FeTiSc2O6 (Amm2, #38); MACE-MPA-0 (machine-learned potential); min. optical phonon freq. at Γ (imag. as negative) 85.45 1/cm
diamond-cubic Ge (Fd-3m); LDA; cell volume per atom 22.2 A^3/atom; vs measured: volume 22.64 Å³/atom (298 K, diffraction)